First-principles data

| crystal | symmetry | case | functional | remark | result | experimental value |
|---|---|---|---|---|---|---|
| MoTi3Si4 | Pmmm | - | r²SCAN | - | density of states within about 0.2 eV of the Fermi level 0.545 states/eV per atom | - |
| zinc-blende BeSe | F-43m, No. 216 | - | GW (G0W0 from PBE) | - | calculated smallest direct gap 5.607 eV | smallest direct gap 5.5 eV (zincblende, direct gap at zone centre) |
| Ti2MnCo | P4/mmm | - | SevenNet-l3i5 (machine-learned potential) | - | volume 13.2 Å³ per atom | - |
| tetragonal Hf1 O6 Pb2 Ti1 | I4mm, No. 107 | under 7.5 GPa pressure | HSE03 | - | calculated band gap 3.26 eV | - |
| tetragonal C1 O2 Si2 | I-4m2, No. 119 | - | PBE+D3(BJ) | - | mean electron effective mass 0.61 electron masses | - |
| rhombohedral O3 Sc2 | R-3c, No. 167 | under uniaxial strain of -1% in the [0001] direction | CHGNet 0.3.0 (machine-learned potential) | - | energy relative to the unstrained cell 0.600 meV/atom; uniaxial stress, positive in tension -1.646 GPa | - |
| orthorhombic ordered Ge0.25Si0.75O2 | Cmmm, No. 65 | - | PW91 | doubtful: it includes the strain energy of another functional's geometry | formation energy -2.33 eV per atom | - |
| tetragonal Cu1 O2 Zn1 | P4/nmm, No. 129 | in the SnZnO2 lattice | rev-vdW-DF2 | - | mean distance to the nearest neighbour 1.966 Å; mean distance from the Cu site to its 4 nearest neighbours 1.960 Å | - |
| monoclinic Hg1 Se1 Te7 Zn7 | Pm, No. 6 | under uniaxial strain of -1% in the [001] direction | PBEsol | - | calculated smallest direct gap 0.504 eV | - |
| MoSi2-type Hf2Cu | - | ε_biax = +1.6% in the (001) plane | PBEsol | - | density of states within about 0.2 eV of the Fermi level 0.564 states/eV per atom; mean Fermi velocity 3.877 10⁵ m/s; energy relative to the unstrained cell 4.740 meV/atom; mean in-plane stress, positive in tension 2.558 GPa | - |
| orthorhombic ordered GeS0.25Se0.75 | Pmmm, No. 47 | - | PET-OMAD-S (machine-learned potential) | - | shear modulus (Hill average) 32.62 GPa; Young's modulus (Hill average) 83.50 GPa | - |
| CdZn5S6 | Cm | +1.6% biaxial strain in the (100) plane | PBE | - | lattice constant a 20.09 Å; lattice constant b 3.955 Å; lattice constant c 6.497 Å; density 4.064 g/cm³; mean distance to the nearest neighbour 2.380 Å; shortest distance from S to its first shell of neighbours 2.338 Å | - |
| orthorhombic B6 Cr2 Y1 | Immm, No. 71 | - | LDA | - | density of states within about 0.2 eV of the Fermi level 0.434 states/eV per atom | - |
| TiBiFe2O6 | R3 | +3% biaxial strain in the (0001) plane | SevenNet-l3i5 (machine-learned potential) | - | energy relative to the unstrained cell 16.94 meV/atom; mean in-plane stress, positive in tension 7.446 GPa | - |
| α-LiAlO2 | R-3m | -0.75% biaxial strain in the (0001) plane | PBEsol+D3(BJ) | - | volume 7.9 Å³ per atom | unstrained LiAlO2 (P41212): volume 10.52 Å³/atom (diffraction) |
| trigonal Al4 N3 P1 | P3m1, No. 156 | - | PBE+D3 | - | density of states within about 0.2 eV of the Fermi level 0.053 states/eV per atom | - |
| cubic Al1 N1 | F-43m, No. 216 | under uniaxial strain of +0.75% in the [111] direction | r²SCAN | - | energy relative to the unstrained cell 0.799 meV/atom; uniaxial stress, positive in tension 3.404 GPa | - |
| InWO3 | Pm-3m | +0.75% uniaxial strain along [001] | PBEsol | doubtful | density of states within about 0.2 eV of the Fermi level 0.240 states/eV per atom | - |
| tetragonal Al1 In2 P1 Sb2 | I-4m2, No. 119 | - | SCAN | - | hole mass (harmonic mean over directions) 0.100 m_e | - |
| thiospinel ZnCo2S4 | - | - | MACE-MPA-0 (machine-learned potential) | - | volume 16.0 Å³ per atom | - |
| Se2 Zr1 | - | 2D sheet | PW91 | - | ionization potential 5.68 eV | - |
| monoclinic ordered Ga0.5Al1.5S3 | Cm, No. 8 | - | r²SCAN | - | mean electron effective mass 0.48 electron masses | - |
| tetragonal ordered Al0.5Ga0.5Sb | P-4m2, No. 115 | - | LDA | - | volume 28.1 Å³ per atom | - |
| Si3C2Sn | P3m1 | +1.2% biaxial strain in the (0001) plane | PBE | - | strain normal to the (0001) plane -0.416 % | - |